| Crystal | Space group | Case | Method | Theoretical E_gap [eV] | measured |
|---|---|---|---|---|---|
| EuO(OH) | No. 31 | - | r2SCAN | 0.25 | - |
| PdS₂ | No. 2 | spin-restricted | HSE06+D3 | 1.53 | PdS2 (Pbca): band gap = 0.7 eV |
| CsRbNa₂H₄ | No. 36 | - | HSE06 | 3.72 | - |
| Na₂TiF₆ | No. 70 | - | HSE06 | 6.92 | - |
| BaGeOS₂ | No. 40 | - | HSE06 | 4.06 | BaGeOS2 (orthorhombic): band gap = 4.43 eV |
| CuPS₃ | No. 21 | - | HSEsol | 2.20 | CuPS3 (P42/mnm): band gap = 2.2 eV (298 K, UV-vis diffuse reflectance) |
| CrSO₃ | No. 62 | - | PBE | 1.71 | - |
| LiBrO₄ | No. 82 | - | r2SCAN | 4.64 | - |
| BaCd₂(PO₄)₂ | No. 148 | - | r2SCAN | 3.33 | - |
| (As₄S₄)₂(SCl₂) | No. 1 | - | r²SCAN+D4 | 1.95 | - |
| LiCu₂PS₄ | No. 31 | - | HSE06 | 2.77 | - |
| BaMo₂O₄ | No. 63 | - | r²SCAN+U | 2.52 | - |